Simulation summary

Measurements on CuBiS2 (Pnma) find a band gap of 1.65 eV. HSE gives rhombohedral CuBiS₂ (R3̄m) a calculated minimum direct band gap of 1.56 eV. Experiment gives LaAlO3 (R-3c) a formation enthalpy of -1801.6 kJ/mol, or -3.7345 eV/atom (perovskite, 298 K). r²SCAN gives rhombohedral lanthanum aluminum oxide (R3̄c) a formation energy per atom of -3.62 eV/atom. r²SCAN+U gives rhombohedral V₂LiNaCl₆ (R3) a formation energy per atom of -1.78 eV/atom. r²SCAN gives cubic antiperovskite AgMn₃N a volumetric mass density of 7.31 g cm⁻³, a formation energy ΔEcp relative to the most competing phases of -15 meV/atom, an atomization energy per atom of 3.79 eV/atom and a total density of states (TDOS) at EF of 0.25 per eV per atom. r²SCAN+rVV10 predicts that orthorhombic FeCsPO₄ (Pnma) has a volumetric mass density of 4.00 g cm⁻³, a formation energy ΔEcp relative to the most competing phases of 23 meV/atom and an atomization energy per atom of 5.15 eV/atom. HSEsol gives tetragonal BaK₂SbH (P4/mmm) a net magnetization of 0.00 μB/atom. r²SCAN gives orthorhombic Cu₂PbO₃ (Cmme) a maximum atomic magnetic moment μ_max of 0.57 μ_B, a μ_0M_s of 0.00 T and an energetic preference for ferromagnetism over the lowest-lying alternative ordering of -65 meV per magnetic atom. r²SCAN gives trigonal Co₂SrH₆ (P3̄1m) (remark: the magnetic order is undecided) a maximum atomic magnetic moment μ_max of 0.94 μ_B, a μ_0M_s of 0.00 T, a magnitude of the spin polarisation of the Fermi-level density of states of 0.0 % and an energetic preference for ferromagnetism over the lowest-lying alternative ordering of -1 meV per magnetic atom. GGA-PBE predicts that tetragonal NbSrLiS₄ (I4̄) has a cell volume per atom of 25.4 Å³ per atom. r²SCAN+rVV10 predicts that rhombohedral Sn₂PbBr₆ (R3̄) has a formation energy per atom of -0.86 eV/atom. In the lab, Ni5Ce (P6/mmm) shows a density of 8.75 g/cm³ (CaCu5 type, X-ray density from lattice constants). GGA-PBE predicts that hexagonal Ni₅Ce (P6/mmm) has a volumetric mass density of 8.70 g cm⁻³, a formation energy ΔEcp relative to the most competing phases of -41 meV/atom, an atomization energy per atom of 5.04 eV/atom and a total density of states (TDOS) at EF of 0.96 per eV per atom. r²SCAN+rVV10 gives La2RhI2 (R-3m) a transport spin polarisation Pt (negative for minority spin) of 0.0 %. r²SCAN predicts that Cs2LiCeBr6 (Fm-3m) has a formation energy per atom of -2.09 eV/atom. GGA-PBE gives KLuTe2 (R-3m) a cell volume per atom of 35.0 Å³ per atom. r²SCAN gives Tl3Al2F9·2H2O (C2) a formation energy per atom of -2.45 eV/atom. r²SCAN+U gives Na2Ni3RuO8 (C2/m) (remark: the magnetic order is undecided) a net magnetization of 0.00 μB/atom. the learned potential PET-MAD, at its own relaxed structure and not DFT's predicts that Hf6Ir7Be8Si8 (Fm-3m) has an equilibrium volume predicted by a machine-learned interatomic potential of 13.62 Å³ per atom, a ML-potential energy of formation for structures optimised with the same potential of -0.723 eV/atom and a machine-learned force field energy above the hull of competing phases at MLFF-optimised geometries of 117 meV/atom. HSE gives trigonal magnesium tetrahydroaluminate (P3̄m1) a calculated minimum direct band gap of 6.11 eV. BEEF-vdW gives triclinic AgTlF₆ (P1̄) (compare: mixture) (remark: relaxed again to a volume 13% larger than its try's) a formation energy calculated with the BEEF-vdW functional of -1.470 eV/atom, a BEEF-vdW ensemble spread in E_form of 0.185 eV/atom, a spread in the energy relative to the mixture of competing phases of 59 meV/atom and an ensemble fraction with E < E(competing-phase mixture) of 57 %. r²SCAN gives monoclinic Mn₇Cu₄O₁₆ (C2/m) a formation energy per atom of -1.65 eV/atom. r²SCAN gives tetragonal Cs₄Ge₅Si₄ (I4mm) a cell volume per atom of 36.5 Å³ per atom. r²SCAN predicts that orthorhombic Ti₅Hf₇Sb₄As₂ (Amm2) has a volumetric mass density of 10.08 g cm⁻³, a formation energy ΔEcp relative to the most competing phases of 16 meV/atom, an atomization energy per atom of 5.35 eV/atom and a total density of states (TDOS) at EF of 0.71 per eV per atom. r²SCAN gives rhombohedral PdHgK₂F₆ (R3̄) a maximum atomic magnetic moment μ_max of 1.35 μ_B, a μ_0M_s of 0.00 T and an energetic preference for ferromagnetism over the lowest-lying alternative ordering of -34.1 meV per magnetic atom. r²SCAN gives CeNi2 (Fd-3m) a formation energy per atom of -0.31 eV/atom. HSE gives KAgTe (P4/nmm) a calculated band gap Eg of 1.62 eV. r²SCAN predicts that tetragonal W₂BaNaO₆ (P4/mmm) has a cell volume per atom of 12.5 Å³ per atom. r²SCANh predicts that tetragonal CdMgLi₂As₂ (P4̄m2) has a calculated band gap Eg of 1.80 eV. GGA-PBE gives cubic Bi₄Au₃Nd₃ (I4̄3d) a formation energy per atom of -0.74 eV/atom. Measurements on Tl3SbS4 (P1) find a volume of 27.74 Å³/atom (diffraction). HSEsol gives cubic Tl₃SbS₄ (I4̄3m) a cell volume per atom of 28.0 Å³ per atom. r²SCAN+rVV10 predicts that orthorhombic Li₂SiAs₂ (P2₁2₁2₁) has a formation energy per atom of -0.53 eV/atom. GGA-PBE predicts that AgAuP2O6 (C2) has a volumetric mass density of 3.56 g cm⁻³ and an atomization energy per atom of 4.59 eV/atom. r²SCAN gives orthorhombic CoMnLu (Imma) a formation energy per atom of -0.16 eV/atom.